DFT results

compound & symmetry & system & functional & remark & calculated smallest direct gap [eV] & lab value \\
\hline
wurtzite BN & - & under biaxial strain of +1.5% in the (0001) plane, other dimensions fixed & HSE06@PBE & - & 9.647 & BN (hexagonal (layered), P63/mmc): smallest direct gap = 6.42 eV (film, 300 K, photocurrent excitation spectroscopy) \\
BaPbHf2O6 & P4/mmm & - & GW (G0W0 from PBE) & - & 4.297 & - \\
MgZnO$_{2}$ & No. 31 & at 10 gigapascals & HSE06@PBE & - & 3.918 & MgZnO2 (alloy, P63mc): band gap = 4.5 eV (film) \\
2H-GaP & - & - & DFT-PBE & - & 1.381 & GaP (wurtzite, P63mc): band gap = 2.13 eV (nanostructure, 4 K) \\
Sc$_{3}$GaAlN$_{5}$ & No. 8 & - & HSE03 & - & 2.362 & - \\
zinc blende ZnS & - & biaxial ε$_{∥}$ = +2%, (001) plane & PBE0@PBE & - & 4.099 & unstrained ZnS (β, zincblende, F-43m): band gap = 3.84 eV \\
MoSeTe & No. 164 & biaxial ε$_{∥}$ = +3%, (0001) plane & PBE+D3(BJ) & - & 1.037 & - \\
SiSn & F-43m & - & DFT (LDA) & - & 0.410 & - \\
KTlBr2 & P-3m1 & - & GW (G0W0 from LDA) & - & 4.944 & - \\
Zn$_{3}$S$_{2}$Se & No. 119 & biaxial ε$_{∥}$ = -1%, (001) plane & DFT-r2SCAN & - & 2.331 & - \\
Na$_{3}$As & No. 194 & - & DFT-PBEsol & doubtful: the gap is so narrow that the bands may be crossed or inverted & 0.115 & - \\
NaYC2O6 & C2 & -0.8% uniaxial strain along [100] & HSE06@PBE & - & 6.832 & - \\